Benchmark for C2H10MoN2O10S2 (C2/c)

Volume: experiment: 9.45 Å³/atom (293 K, diffraction) | calculated: r2SCAN+U+rVV10 8.99 Å³/atom